Computed values

Task: estimate the DFT-PBE result for AlGaNSb (Pc) (+1.5% uniaxial strain along [001]).
Answer: largest N–ligand distance in the first coordination shell 2.185 angstrom and mean transverse normal strain -0.253 %

Task: estimate the DFT-PBE result for an isolated sheet of MoS2 (in-plane uniaxial ε = +1.6%, ⊥ shortest lattice translation).
Answer: electron affinity 4.4 eV

Q: What does PET-OMAD-S (machine-learned potential) give for Hf4TiTa5Si6 (P3)?
A: The bulk modulus is 166 GPa.

Task: estimate the revPBE result for LuInGa2O6 (#164).
Answer: calculated Eg^dir 1.894 eV

Q: What does DFT-PBEsol give for CuV2O6 (#2) (-1.5% equibiaxial strain in (010))?
A: The volume per atom is 12 Å^3/atom.

Task: estimate the MS2 result for MgY2Te4 (#187).
Answer: me* 1.01 m₀

Q: What does PET-OMAD-S (machine-learned potential) give for ordered AlP0.6As0.4 (#119) (remark: without LO-TO splitting)?
A: The top zone-centre optical mode is 452 cm^-1.

Task: estimate the DFT-PBEsol result for cubic CdSe (#216) (external pressure of 2 GPa).
Answer: a-axis lattice constant 6.020 angstrom, crystallographic density Dx 5.826 g cm⁻³, mean nearest-neighbour (NN) spacing 2.607 angstrom, min. Se–1NN distance 2.607 angstrom, largest Se–ligand distance in the first coordination shell 2.607 angstrom and volume change -3.365 %
Experimentally, CdSe (zinc blende, F-43m) at ambient pressure has a density of 5.66 g/cm³. Experimentally, CdSe (β (cubic), F-43m) at ambient pressure has a = 6.05 Å.

Q: What does PBE0@PBE give for PbSnCl4 (R-3m) (-1.2% biaxial strain in the (11-20) plane)?
A: The calculated electronic band gap is 4.6 eV.

Q: What does LAK give for ordered CsI0.5Br0.5 (#225) (remark: without LO-TO splitting)?
A: The top zone-centre optical mode is 76 cm^-1.

Task: estimate the WC result for InAlPSb (#115) (remark: without LO-TO splitting).
Answer: top zone-centre optical mode 376 cm^-1

Task: estimate the GFN1-xTB (tight binding) result for ordered AlP0.75As0.25 (#38).
Answer: Debye temperature ΘD from the average sound velocity 437.0 K

Task: estimate the hybrid DFT (HSE06) result for CrSbO4 (Cmcm) (remark: not the ground state).
Answer: largest single-site spin moment (m_max) 2.885 μ_B

Task: estimate the revPBE result for ordered Zr0.25Ti0.75O2 (#8) (remark: doubtful).
Answer: me* 2.39 m₀

Task: estimate the DFT-PBE result for Sr4Bi3 (I-43d).
Answer: a-axis lattice constant 10.22 angstrom, crystallographic density Dx 6.079 g cm⁻³ and mean nearest-neighbour (NN) spacing 3.421 angstrom
In the lab, it shows a = 10.101 Å (diffraction).

Task: estimate the DFT-PBE result for TiCuAl (P3m1).
Answer: frequency of the lowest Γ-point optical mode (negative values denote imaginary frequencies) 82.68 cm^-1

Task: estimate the PBE+D3(BJ) result for ordered Al0.5In0.5N (#187).
Answer: volume per atom 17 Å^3/atom

Q: What does DFT-PBEsol give for Ca2ZnO2Cl2 (#139)?
A: The formation energy from the elements is -2.3 eV per atom.

Q: What does DFT (LDA) give for WZr3SeTe7 (#6)?
A: The N(E) within ~0.4 eV of EF is 0.574 states/eV per atom.

Q: What does revPBE give for YAlN2 (#156)?
A: The bulk modulus is 128 GPa.

Task: estimate the GFN1-xTB (tight binding) result for Ge3Si7 (Cm).
Answer: bulk modulus 81 GPa

Q: What does DFT-PBEsol give for ordered BeSe0.25Te0.75 (#115) (remark: without LO-TO splitting)?
A: The top zone-centre optical mode is 556 cm^-1.

Task: estimate the DFT-PBE result for Ba3CdF8 (#221).
Answer: crystallographic density Dx 5.063 g cm⁻³, mean nearest-neighbour (NN) spacing 2.529 angstrom, a-axis lattice constant 6.054 angstrom and average distance from the Ba site to its 8 nearest neighbors 2.671 angstrom

Task: estimate the PBE+D3(BJ) result for ordered WS1.25Se0.75 (#6) (-1% equibiaxial strain in (001)).
Answer: hole effective mass mh* harmonically averaged over directions 0.756 m₀, strain-induced change in total energy 3.340 meV per atom and mean biaxial stress (tension positive) -2.860 GPa